First-principles data

When tetragonal lanthanum niobate is calculated with r2SCAN (remark: without LO-TO splitting), the top zone-centre optical mode is 807 cm⁻¹. In experiments on LaNbO4 (C2/c), the highest zone-centre phonon is 803 cm⁻¹ (at room temperature, by Raman spectroscopy, on a polycrystal).
We ran r2SCAN on Ti2TaRe5N12 [Amm2] and found that its mass per unit volume is 10.60 g/cc, its energy above the convex hull of competing phases is -34 meV/atom, its E_coh per atom is 6.28 eV atom⁻¹ and its electronic DOS g(EF) is 0.02 per eV per atom.
We ran r2SCAN on Tl2HgCdInTa3O14 [P-1] and found that its electronic contribution to the dielectric constant from r2SCAN is 5.88.
When Mo4GaB4 [Immm] is calculated with r2SCAN, the magnetic moment per atom is 0.00 μ_B/atom.
We ran r2SCAN+rVV10 on the (001) surface of Ag3SbTe4 [C2/m] and found that its E_surf is 0.52 J/m².
We ran r2SCAN+rVV10 on SnP2O7 [P-1] and found that its shear modulus G is 28 GPa and its modulus of elasticity in tension is 70 GPa.
We ran r2SCAN0 on Sr7BePt8F48 [R-3] and found that its calculated bandgap energy is 5.80 eV.
We ran r2SCAN on Pd5Se2 [C2/c] and found that its formation energy from the elements is -0.20 eV atom⁻¹.
When Si6C6H7 [Cc] is calculated with r2SCAN, the mass per unit volume is 2.02 g/cc, the energy above the convex hull of competing phases is 49 meV/atom and the E_coh per atom is 4.94 eV atom⁻¹.
When ScRe3Al8 [P6/mmm] is calculated with r2SCAN, the formation energy from the elements is -0.17 eV atom⁻¹.
When Sr2Bi2O2S3 [C2/m] is calculated with HSE06, the calculated bandgap energy is 2.08 eV.
When AgZnF4 [Pc] is calculated with r2SCAN, the proportion of the equilibrium particle surface occupied by the dominant facet type is 52 %.
We ran r2SCAN on NdCoAsO [P4/nmm] (remark: 4f moments left out; the magnetic order is undecided) and found that its largest atom-resolved magnetic moment is 0.64 μB, its magnetic polarization J is 0.10 T, its spin polarization ratio at the Fermi energy (absolute value) is 36 % and its magnetic energy difference ΔE = E_other − EFM (lowest-energy other order) is 0.0 meV per magnetic atom. In experiments on it, the ordered moment is 1.39 μB (tetragonal ZrCuSiAs type, for Nd, 0.3 K, powder neutron diffraction).
We ran HSE06, as a correction to r2SCAN+rVV10 on ordered Ba0.5Sr0.5TaO2N(010) surface [Cmc2_1] and found that its ionisation energy calculated with HSE06 is 2.72 eV and its HSE06 electron affinity is 0.95 eV.
We ran HSE06 on HgBe2Te3 [Pmn2_1] and found that its calculated bandgap energy is 1.60 eV.
When CuPaO3 [C2/m] is calculated with r2SCAN, the mass per unit volume is 6.52 g/cc, the energy above the convex hull of competing phases is 131 meV/atom and the E_coh per atom is 6.48 eV atom⁻¹.
We ran r2SCAN on CaLaAlHfO6(001) surface [Pc] and found that its E_surf is 1.47 J/m².
We ran PBEsol on NaScSi2O6 pyroxene and found that its bulk modulus B0 is 104 GPa.
We ran r2SCAN on the (001) surface of Hf2TiOs2Pd2 [I4/mmm] and found that its E_surf is 1.73 J/m².
When interstitial H (H_i) in TmCu3I6 [P-31m] is calculated with r2SCAN+rVV10, against HSE06's band edges, the E_f(H_i⁺) at the VBM referenced to H2(g) is 1.10 eV.
When ordered Sn0.5Ge0.5F2 [P2_1] is calculated with HSE06, the calculated bandgap energy is 4.69 eV.
We ran r2SCAN on La3Mg3Ru2 [C2/m] and found that its cell volume per atom is 25.8 Å³ per atom.
When Ir3Ge7(211) surface [Im-3m] is calculated with r2SCAN, the vacuum work function is 4.71 eV.
When the (2-1-16) surface of ScZr2Ni2 [R-3] (no spin) is calculated with r2SCAN, the vacuum work function is 3.64 eV.